DFT results

KIOF$_{4}$ in P4/n by G0W0 with spin-orbit coupling -> calculated band-gap energy 8.74 eV
Rb$_{2}$LiScP$_{2}$ in Ibam by HSEsol -> calculated E$_{g}$^dir 2.03 eV, ρ$_{calc}$ 2.97 g/cm3
Ni$_{3}$Mo$_{2}$O$_{8}$(SeO$_{3}$) in P-1 by r²SCAN+U -> heat of formation -1.55 eV per atom
GaOCl in Pca2$_{1}$ by r²SCAN+D4 -> ρ$_{calc}$ 3.40 g/cm3, energy relative to the most stable decomposition products 1 meV atom⁻¹
kesterite Cu$_{2}$ZnSnS$_{4}$ by HSE06 -> volume 20.2 Å³/atom; vs measured: volume = 20.02 Å³/atom (293 K, diffraction)
Na2CdS2 in Pbcn by r²SCAN+rVV10 -> magnetic moment per atom 0.00 Bohr magnetons per atom
BeI$_{2}$ in P4$_{2}$/nmc by r²SCAN+U+rVV10 -> magnetic moment per atom 0.00 Bohr magnetons per atom
Cu$_{2}$O(SO$_{4}$) in C2/m by PBEsol+DMFT at 600 K -> share of the density of states projected onto magnetic ions at the poorer edge of that gap 57 %
K$_{2}$Ba$_{2}$W$_{3}$O$_{12}$ in P1 by LDA -> calculated band-gap energy 4.25 eV
Cs5CuSe3 in P63/mmc by GGA-PBE -> ρ$_{calc}$ 3.62 g/cm3, energy relative to the most stable decomposition products 8 meV atom⁻¹, cohesive energy (E$_{coh}$) 2.63 eV per atom
Ba$_{2}$CdAs$_{2}$ in Cmc2$_{1}$ by HSE06 -> calculated E$_{g}$^dir 1.03 eV, ρ$_{calc}$ 5.44 g/cm3, energy relative to the most stable decomposition products -76 meV atom⁻¹
BaAu$_{2}$(CN)$_{4}$ in I4/mmm by r²SCAN -> volume 19.8 Å³/atom